Computed values

Hf₆CN₂ (space group P3̄1m) | r2SCAN | electronic DOS in a window of about ±0.2 eV centered on the Fermi energy: 0.772 states/eV per atom
B8 aluminium phosphide, -2.25% biaxial strain in (112̄0), no Poisson relaxation | MN15-L | electronic DOS in a window of about ±0.2 eV centered on the Fermi energy: 0.066 states/eV per atom
Re₂CrMn₃ (space group R3̄m) | LDA | electronic DOS in a window of about ±0.2 eV centered on the Fermi energy: 0.740 states/eV per atom
CoNiGeSi (space group Pm) | LDA | electronic DOS in a window of about ±0.2 eV centered on the Fermi energy: 0.352 states/eV per atom
MoSnSSe₃ (space group Cm), lattice fixed to that of HfSnSSe₃ | optPBE-vdW | electronic DOS in a window of about ±0.2 eV centered on the Fermi energy: 0.449 states/eV per atom
InGaSe3 (space group P63/mmc), on the lattice of InGaS3 | r2SCAN | electronic DOS in a window of about ±0.2 eV centered on the Fermi energy: 0.038 states/eV per atom
CaMn₂Sb₂ (space group P3̄m1), biaxially strained by +1% in the (0001) plane | PBEsol (remark: not the ground state) | electronic DOS in a window of about ±0.2 eV centered on the Fermi energy: 1.121 states/eV per atom | DOS spin polarization near E_F: -40.57 % | largest single-site spin moment (m_max): 2.985 μ_B | elastic strain energy: 1.019 meV atom⁻¹ | average of the two in-plane principal stresses (tension taken as positive): 0.653 GPa; vs experiment: unstrained CaMn2Sb2 (trigonal CaAl2Si2-type, P-3m1): ordered moment = 2.8 μB (for Mn, neutron diffraction)
Cr2CoGe (space group F-43m) | PBEsol (remark: doubtful) | electronic DOS in a window of about ±0.2 eV centered on the Fermi energy: 0.980 states/eV per atom | average Fermi velocity: 1.563 10⁵ m/s | DOS spin polarization near E_F: 86.19 % | largest single-site spin moment (m_max): 1.570 μ_B
WIrNi₂ (space group I4/mmm), lattice fixed to that of WCoNi₂ | PBEsol | electronic DOS in a window of about ±0.2 eV centered on the Fermi energy: 0.657 states/eV per atom | average Fermi velocity: 3.960 10⁵ m/s | largest single-site spin moment (m_max): 0.000 μ_B
Ni₂CuIn (space group Pmmn) | PBEsol | electronic DOS in a window of about ±0.2 eV centered on the Fermi energy: 0.467 states/eV per atom
α-bismuth, applied [11̄00]–[112̄0] shear of +0.75% | r2SCAN (remark: doubtful: the k-mesh, or the interpolation on it, may be too coarse) | electronic DOS in a window of about ±0.2 eV centered on the Fermi energy: 0.072 states/eV per atom
HfVMo₂N₂ (space group Amm2) | v2-sregTM | electronic DOS in a window of about ±0.2 eV centered on the Fermi energy: 0.686 states/eV per atom
ScTaPt₄Ga₂ (space group P6̄m2), external pressure of 9 GPa | r2SCAN+SOC | electronic DOS in a window of about ±0.2 eV centered on the Fermi energy: 0.394 states/eV per atom
PdCu8 (space group I4/mmm), +2.4% uniaxial strain along [001] | HSE06 (remark: doubtful: the k-mesh, or the interpolation on it, may be too coarse) | electronic DOS in a window of about ±0.2 eV centered on the Fermi energy: 0.208 states/eV per atom
W2Si (space group P-31m), -1% biaxial strain in the (0001) plane | r2SCAN | electronic DOS in a window of about ±0.2 eV centered on the Fermi energy: 0.391 states/eV per atom | elastic strain energy: 2.171 meV atom⁻¹ | average of the two in-plane principal stresses (tension taken as positive): -1.709 GPa
WCu3 (space group Fm-3m), -3.6% biaxial strain in the (001) plane | WC (remark: doubtful: the average over energy may be far from the value at the Fermi level itself, and can even change the other way) | electronic DOS in a window of about ±0.2 eV centered on the Fermi energy: 0.585 states/eV per atom